monoclinic HfTiC$_{2}$ (C2/m) (+3.6% equibiaxial strain in (100)) was studied in r2SCAN, where its maximum first-shell bond length around carbon equals 2.366 Å and its out-of-plane strain ε$_{⊥}$ for the (100) orientation equals -1.869 %. trigonal Zn$_{3}$S$_{2}$Se (P3m1) was studied in PBEsol, where its volume equals 20.3 Å3/atom. Measurements on ZrN (Fm-3m) find a volume of 11.99 Å³/atom (diffraction). rock-salt ZrN (Fm-3m) was studied in LAK, where its volume equals 12.4 Å3/atom. Within PBE, Ge5Si2C3 (R3m) (+3.6% shear strain between [0001] and [11-20]) is found to have a D(E) averaged from about 0.2 eV below to about 0.2 eV above E$_{F}$ of 0.184 states/eV per atom, an elastic strain energy of 2.659 meV per atom and a shear component of the stress tensor of 1.423 GPa.